DFT results

Crystal & Space group & System & Functional & Remark & Result & measured \\
\hline
KNaTiO3 & C2/c & -3% uniaxial strain along [010] & DFT-PBEsol & - & maximum first-shell Na–neighbour separation r_max 2.324 Å; ⟨ε⊥⟩ 0.760 % & - \\
lithium aluminum telluride LiAlTe₂ & R3̄m, #166 & - & PET-OMat-S (machine-learned potential) & without LO-TO splitting & ω_max(Γ) 326 1/cm & - \\
intermetallic GdYPt₂Pb₂ & R3m, #160 & - & DFT-HSE06 & - & net spin moment 1.30 Bohr magnetons per atom & - \\
vanadium niobium sulfide VNbS₄ & - & free-standing 2D crystal, biaxially strained in plane by +2% & DFT-PBEsol & - & density of electronic states g(E) within roughly 0.2 eV on either side of the Fermi level 0.760 states/eV per atom; spin polarization around the Fermi energy -23.78 %; largest on-site spin moment 0.537 μB & - \\
CSi₉ & I4̄m2, #119 & - & DFT-PBE & - & second-order elastic constant C44 79.67 GPa & - \\
nickel palladium germanide Ni₃PdGe₄ & Pm, #6 & sheared by +1.5% between the [001] and [010] axes & DFT-PBE & - & density of electronic states g(E) within roughly 0.2 eV on either side of the Fermi level 0.355 states/eV per atom; E_strained − E_unstrained 0.630 meV per atom; tangential stress 0.899 GPa & - \\
AlAs₂In₆Sb₅ & R3m, #160 & - & PET-OMat-S (machine-learned potential) & - & V/N 33.6 A^3/atom & - \\
CPbSiSn & P3m1, #156 & - & rVV10 & - & V/N 21.7 A^3/atom & - \\
intermetallic NbWAl₆ & P4/mmm, #123 & at a pressure of 16 GPa & PET-OMat-S (machine-learned potential) & - & V/N 14.1 A^3/atom & - \\
magnesium manganese vanadium oxide Mg₃MnV₈O₁₆ & Cm, #8 & - & PBE+U & - & V/N 11.3 A^3/atom & - \\
zirconium titanium nitride ZrTi₇N₄ & Cm, #8 & - & PET-OMat-S (machine-learned potential) & - & formation enthalpy -1.33 eV per atom & - \\
Mo4S3Se4Te & Pm & - & GFN1-xTB (tight binding) & doubtful: it relaxed to a cell whose proportions differ from the given one's by over 8% & softest optical mode frequency at q = 0 (negative if unstable) 27.15 1/cm & - \\
Pt2NiCuAl5 & P3m1 & -0.75% uniaxial strain along [0001] & PET-MAD-S 1.6 (machine-learned potential) & - & E_strained − E_unstrained 0.304 meV per atom; uniaxial stress σ (positive in tension) -0.761 GPa & - \\
I₂MgO₆ & P3, #143 & ε_biax = -1.6% in the (0001) plane & PBE+D3(BJ) & - & unit-cell edge length a 5.498 Å; c-axis lattice parameter 4.806 Å; ρ 4.938 g cm⁻³; nearest-neighbor distance averaged over all atoms 1.866 Å; shortest O nearest-neighbour distance 1.837 Å; maximum first-shell O–neighbour separation r_max 2.070 Å & - \\
rock-salt NTi & Fm3̄m, #225 & - & GFN1-xTB (tight binding) & - & V/N 9.2 A^3/atom & volume = 9.49 Å³/atom (diffraction) \\
rock-salt SnS & Fm-3m & - & DFT-r2SCAN & - & V/N 24.5 A^3/atom & volume = 24.39 Å³/atom (diffraction) \\
cobalt nickel silicide Co₄NiSi₁₀ & Immm, #71 & ε_biax = -1.6% in the (001) plane & DFT-PBEsol & - & density of electronic states g(E) within roughly 0.4 eV on either side of the Fermi level 0.288 states/eV per atom; E_strained − E_unstrained 6.937 meV per atom; direction-averaged in-plane stress σip (positive for tension) -5.752 GPa & - \\
platinum palladium nickel germanide Pt₂PdNiGe₄ & Pm, #6 & - & PET-OMat-S (machine-learned potential) & - & bulk modulus 132 GPa & - \\
C₄Ge₂PbSi₅ & Pmm2, #25 & - & AM05 & doubtful: the average over energy may be far from the value at the Fermi level itself, and can even change the other way & density of electronic states g(E) within roughly 0.4 eV on either side of the Fermi level 0.153 states/eV per atom & - \\
orthorhombic tridymite (O₂Si) & C222₁, #20 & +2.4% biaxial strain in (001), no Poisson relaxation & DFT-PBE & - & E_strained − E_unstrained 2.919 meV per atom; direction-averaged in-plane stress σip (positive for tension) 1.543 GPa & - \\
B20 CoGe & P213 & - & PET-OMat-S (machine-learned potential) & - & bulk modulus 147 GPa & - \\
magnesite (CMgO₃) & - & - & PET-MAD-S 1.6 (machine-learned potential) & without LO-TO splitting & ω_max(Γ) 1441 1/cm & highest zone-centre phonon = 1446 cm⁻¹ (single crystal, Raman) \\
lead germanide Pb₃Ge₁₃ & P3m1, #156 & at a pressure of 1 GPa & DFT-PBE & - & unit-cell edge length a 4.199 Å; c-axis lattice parameter 28.01 Å; ρ 6.081 g cm⁻³; nearest-neighbor distance averaged over all atoms 2.535 Å; shortest Ge nearest-neighbour distance 2.462 Å; maximum first-shell Ge–neighbour separation r_max 2.782 Å & - \\
La3TiAl2O9 & P4/mmm & - & DFT-r2SCAN & - & net spin moment 0.05 Bohr magnetons per atom & - \\
lead hafnium titanium oxide Pb₂HfTiO₆ & P4/mmm, #123 & - & DFT-r2SCAN & doubtful & electron effective mass 0.80 m0 & - \\
hafnium titanium oxide HfTiO₄ & Pmn2₁, #31 & - & DFT-PBE & - & hole conductivity effective mass (directional harmonic mean) 2.123 m0 & - \\
barium strontium indium phosphide BaSrIn₄P₄ & P3̄m1, #164 & - & PET-OMat-S (machine-learned potential) & without LO-TO splitting & ω_max(Γ) 272 1/cm & - \\
CoO₄Sb & I4̄m2, #119 & ε_biax = -0.8% in the (100) plane & DFT (LDA) & - & density of electronic states g(E) within roughly 0.2 eV on either side of the Fermi level 0.413 states/eV per atom; spin polarization around the Fermi energy -52.48 % & - \\
ReSSe & R3m, #160 & - & PBE+D3(BJ) & - & V/N 18.1 A^3/atom & - \\
indium aluminum oxide InAlO₃ & P6₃/mmc, #194 & - & DFT-HSE06 & - & theoretical electronic band gap 4.02 eV & - \\
cesium rhenium chloride Cs₂ReCl₆ & Fm3̄m, #225 & - & DFT (LDA) & - & largest on-site spin moment 2.061 μB; modulus of rigidity (Hill average) 11.51 GPa; Young's modulus (Voigt–Reuss–Hill average) 29.43 GPa; second-order elastic constant C11 33.31 GPa; second-order elastic constant C12 16.55 GPa; second-order elastic constant C44 14.23 GPa & - \\
potassium tantalum oxide KTaO₃ & R3̄, #148 & - & HSE06@PBE & - & theoretical minimum direct energy gap 6.520 eV & KTaO3 (Pm-3m): smallest direct gap = 4.35 eV (single crystal, spectroscopic ellipsometry) \\